## Hg7SeSTe5 (Cm)
r2SCAN results
atomic volume: 33.2 A^3/atom

## tetragonal CuNi (P4/nmm, #129), neutral Ni monovacancy, calculated in a cell of 32 atoms
PBEsol results
average displacement of first-nearest-neighbor atoms away from the defect site: -0.027 Å
max. displacement of host atoms: 0.046 Å

## MnP-type nickel germanide
PBE results
DOS within ~0.2 eV of EF: 0.302 states/eV per atom

## gallium arsenide, neutral Ga-on-As antisite, calculated in a cell of 32 atoms
r2SCAN results
remark: doubtful: the moment doesn't fit the electron count, so bands are partly filled on this k-mesh
M_tot per cell: 0.887 Bohr magnetons
highest spin magnetic moment among all atomic sites: 0.133 Bohr magnetons

## monoclinic ordered GeS0.25Te0.25Se0.5 (Pm, #6)
rVV10 results
GH: 13.23 GPa
E_VRH: 34.10 GPa
maximum phonon frequency at Γ (simulation cell): 274.6 1/cm
VRH Poisson's ratio: 0.289

## triclinic ordered Sb2Se1.5Te1.5 (P-1, #2), Sn incorporated on the Sb sublattice (site 2 of 2), 1 of 12 replaced
rev-vdW-DF2 results
cell parameter a: 4.179 Å
lattice constant b: 7.232 Å
c-axis lattice parameter: 10.18 Å
mean distance between the dopant and its 6 nearest neighbours: 3.053 Å
ΔV/V (per-atom volumes): -0.310 %

## monoclinic CGeSi4 (Cm, #8)
PBE results
DOS within ~0.4 eV of EF: 0.075 states/eV per atom

## FeCo4 (I4/mmm)
EAM (force field) results
lowest optical phonon frequency at Γ (imaginary shown as negative): 120.1 1/cm

## (001)-oriented monoclinic Ag2Al3 surface (C2/m, #12), film thickness 5.0 Å
PBE results
surface energy γ: 0.88 J m-2

## Hf4NbC5 (I4/mmm), (110) surface, 6.9 Å film
r2SCAN results
electron work function: 3.66 eV

## (11-20)-oriented w-boron nitride surface, film thickness 7.6 Å
HSE03 results
VBM depth below vacuum: 7.37 eV

## tetragonal IrO4Pt (P-42_1m, #113), P incorporated on the O sublattice (next to 1 Ir and 2 Pt), 1 of 16 replaced
PBE results
DOS within ~0.4 eV of EF: 0.529 states/eV per atom

## trigonal lithium niobate
HSE06@PBE results
calculated energy gap: 5.46 eV
observed: band gap 4.0 eV (trigonal)

## WC-type TaC (P-6m2)
PBE results
atomic volume: 11.6 A^3/atom
observed: TaC (Fm-3m): volume 11.04 Å³/atom (diffraction)

## L10 TiGa (P4/mmm), (110) surface, 9.8 Å film
PBEsol results
electron work function: 4.08 eV

## AuCuIn2O4 (C2/m), (010) surface, 8.3 Å film
PBEsol results
VBM depth below vacuum: 4.61 eV

## (001)-oriented pyrite-type silicon diphosphide surface, film thickness 8.5 Å
PBEsol results
mean NN distance: 2.216 Å
slab thickness between the outermost nuclei: 7.275 Å
minimum interatomic distance: 2.158 Å

## monoclinic Cd5HgS3Se3 (Pm, #6)
PET-OMAD-S+D3(BJ) (machine-learned potential) results
ΘD (elastic): 174.0 K

## rhombohedral indium monoselenide (R3m, #160), nanosheet, 1L
PBE+D3(BJ) results
cleavage energy: 0.31 J m-2

## (001)-oriented cubic cobalt surface (Fd-3m, #227), film thickness 6.0 Å
PBE results
total magnetic moment per atom: 1.79 Bohr magnetons per atom

## (100)-oriented tetragonal Al4CuIr surface (I422, #97), film thickness 12.1 Å
vdW-DF-cx results
DOS within ~0.2 eV of EF: 0.404 states/eV per atom

## Ta (Im-3m), Zr substituting for Ta, 12.5% Zr
PBEsol results
DOS within ~0.4 eV of EF: 1.369 states/eV per atom

## monoclinic Al4GeO8 (C2/m, #12)
MACE-MPA-0+D3(BJ) (machine-learned potential) results
atomic volume: 10.0 A^3/atom

## (100)-oriented orthorhombic Se2Sn3Te surface (Immm, #71), film thickness 8.7 Å
HSE06 results
EA: 3.75 eV